GW (G0W0@PBE) predicts that Cu₂GaScO₄ [No. 164] has a calculated band gap of 2.21 eV. rSCAN predicts that L12 LuAl₃ [No. 221] has a calculated band gap of 0.00 eV. As measured, it has a band gap of 0 eV (a metal, no gap). r2SCAN predicts that Sr₃SeTe₂ [No. 187] (in the Ca₃SeTe₂ lattice) has a calculated band gap of 2.02 eV. PW91 gives ScVPSb [No. 186] a calculated band gap of 0.00 eV.